First-principles data

When orthorhombic MnFePt3Ni3 in Pmm2 is calculated with PET-OMat-S (machine-learned potential) (remark: without LO-TO splitting), the top optical phonon is 249 cm-1.
We ran PET-MAD-S 1.6 (machine-learned potential) on WTiO4 in Cmmm (remark: without LO-TO splitting) and found that its top optical phonon is 694 cm-1.
When rhombohedral zinc germanium nitride (ZnGeN2) in R3m (+1.6% biaxial strain in the (0001) plane) is calculated with PET-MAD-S 1.6 (machine-learned potential) (remark: without LO-TO splitting), the top optical phonon is 789 cm-1. Measurements on unstrained ZnGeN2 (Pna21) find a highest zone-centre phonon of 785.9 cm⁻¹ (single crystal, polarized micro-Raman).
When monoclinic SnZnO2 in P21/m is calculated with SevenNet-l3i5+D3(BJ) (machine-learned potential) (remark: without LO-TO splitting), the top optical phonon is 515 cm-1.
When fluorite-type CoSi2 in Fm-3m (+1.6% biaxial strain in the (001) plane, other dimensions held) is calculated with GGA-PBEsol (remark: without LO-TO splitting), the top optical phonon is 330 cm-1.
We ran PET-OMat-S (machine-learned potential) on orthorhombic TaMnFe in Amm2 (remark: without LO-TO splitting) and found that its top optical phonon is 331 cm-1.
We ran Tersoff (force field) on trigonal C2Si in P3m1 (remark: without LO-TO splitting) and found that its top optical phonon is 1343 cm-1.
When rhombohedral In2SeS in R3m (+1.5% uniaxial strain along [0001], other dimensions held) is calculated with PET-OMat-S+D3(BJ) (machine-learned potential) (remark: without LO-TO splitting), the top optical phonon is 262 cm-1.
When ScGaAl2N4 in P3m1 is calculated with GGA-PBEsol (remark: without LO-TO splitting), the top optical phonon is 770 cm-1.
We ran RPBE on tetragonal TaNbC2 in P4/mmm (remark: without LO-TO splitting) and found that its top optical phonon is 589 cm-1.
We ran rigid-ion Morse (force field) on α-LiAlO2 in R-3m (+0.5% uniaxial strain along [0001]) (remark: without LO-TO splitting) and found that its top optical phonon is 845 cm-1.
We ran PET-OMAD-S (machine-learned potential) on KMgAs in P4/nmm (-3% biaxial strain in the (100) plane) (remark: without LO-TO splitting) and found that its top optical phonon is 300 cm-1.
We ran PET-OMat-S (machine-learned potential) on trigonal CdHgSe2 in P3m1 (remark: without LO-TO splitting) and found that its top optical phonon is 169 cm-1.
We ran PET-OMAD-S+D3(BJ) (machine-learned potential) on tetragonal SiWO5 in I4mm (remark: without LO-TO splitting) and found that its top optical phonon is 1094 cm-1.
When trigonal SnZn3O4 in P3m1 is calculated with MACE-MPA-0 (machine-learned potential) (remark: without LO-TO splitting), the top optical phonon is 543 cm-1.
We ran PET-MAD-S 1.6 (machine-learned potential) on hexagonal TiGe in P63/mmc (remark: without LO-TO splitting) and found that its top optical phonon is 340 cm-1.
When orthorhombic GeSi2C2Sn in Imm2 is calculated with MACE-MPA-0 (machine-learned potential) (remark: without LO-TO splitting), the top optical phonon is 680 cm-1.
We ran PET-OMat-S (machine-learned potential) on monoclinic Hf3Zr3N4 in Cm (remark: without LO-TO splitting) and found that its top optical phonon is 507 cm-1.
We ran rigid-ion Morse (force field) on monoclinic MgZnO2 in Cm (remark: without LO-TO splitting) and found that its top optical phonon is 643 cm-1.
When cubic hafnium nitride (HfN) in Fm-3m (on the lattice of NbN) is calculated with GGA-PBE (remark: without LO-TO splitting), the top optical phonon is 564 cm-1.
We ran PET-OMat-S (machine-learned potential) on Pt2GeSi in Pm (remark: without LO-TO splitting) and found that its top optical phonon is 382 cm-1.
When tetragonal Ca2TiNbO6 in P4/mmm is calculated with GGA-PBEsol (remark: without LO-TO splitting), the top optical phonon is 721 cm-1.
We ran PW91 on wurtzite ZnS in P63mc (remark: without LO-TO splitting) and found that its top optical phonon is 325 cm-1. Measurements on ZnS (F-43m) find a highest zone-centre phonon of 276.9 cm⁻¹ (inelastic neutron scattering at room temperature).
When orthorhombic HfZrW2O8 in C222 is calculated with SevenNet-l3i5 (machine-learned potential) (remark: doubtful: it relaxed to a cell whose proportions differ from the given one's by over 8%; without LO-TO splitting), the top optical phonon is 793 cm-1.